Calculated properties

[r2SCAN meta-GGA] SnPd3 in R-3m, rhombohedral: average volume per atom = 16.0 Å³/atom [lab value: SnPd3 (Pm-3m): volume 15.71 Å³/atom (diffraction)]
[OFR2] MoGe2C3 in P3m1, on the lattice of MoSi2C3: D(E) averaged from about 0.2 eV below to about 0.2 eV above E_F = 0.190 states/eV per atom
[HSE12s] AgCoSc2 in P4/mmm, tetragonal: speed of sound (shear waves, polycrystal) = 2.877 km s⁻¹, elastic Debye temperature θ_D = 358.1 K
[DFT-LDA] CaZnGe in P63/mmc: D(E) averaged from about 0.2 eV below to about 0.2 eV above E_F = 0.199 states/eV per atom
[DFT (PBEsol)] GaNiMn in P6_3/mmc, hexagonal: lowest zone-center optical phonon frequency (negative if imaginary) = 65.76 cm-1
[vdW-DF-cx] 1T-TiS2 in P-3m1, +3.38% shear strain between [11-20] and [1-100]: lowest zone-center optical phonon frequency (negative if imaginary) = 152.6 cm-1
[r2SCAN meta-GGA] Ga5PAsSb3 in R3m, rhombohedral, +1.5% uniaxial strain along [11-20]: lowest zone-center optical phonon frequency (negative if imaginary) = 37.24 cm-1
[r²SCAN+rVV10] MoTeS4 in P2/m, monoclinic, +1% biaxial strain in the (100) plane: largest Te–ligand distance in the first coordination shell = 2.628 Å, lattice strain perpendicular to the (100) planes = -0.701 %
[DFT (PBEsol)] AlIn5As3P3 in P3m1, trigonal: average volume per atom = 25.8 Å³/atom
[DFT (PBEsol)] NbLa2AsO8 in I-4m2, tetragonal: speed of sound (shear waves, polycrystal) = 2.595 km s⁻¹, elastic Debye temperature θ_D = 348.8 K
[DFT (PBEsol)] Cu4Ti3Ge2 in P-62m, hexagonal: bulk modulus B = 156 GPa
[MACE-MPA-0+D3(BJ) (machine-learned potential)] thortveitite-type scandium digermanate, -1.5% biaxial strain in the (100) plane: strain energy per atom = 3.507 meV per atom, mean in-plane stress σ_∥ (positive = tensile) = -2.966 GPa
[r2SCAN meta-GGA] FeSr2O2F2 in I4/mmm, tetragonal: average volume per atom = 14.7 Å³/atom
[DFT (PBEsol)] Sn2Si5Ge in Pm, monoclinic: bulk modulus B = 71 GPa
[r2SCAN meta-GGA] BaSbO3 in C2/m, monoclinic, on the lattice of BaBiO3 (remark: without LO-TO splitting): top zone-centre optical mode = 547 cm-1 [lab value: unstrained BaSbO3 (breathing-distorted cubic perovskite, Fm-3m): highest zone-centre phonon 672 cm⁻¹ (powder, Raman scattering)]
[MACE-MPA-0 (machine-learned potential)] iron(II) pyrophosphate in C2/m, monoclinic (remark: doubtful: it relaxed to a cell whose proportions differ from the given one's by over 8%): lowest zone-center optical phonon frequency (negative if imaginary) = 99.68 cm-1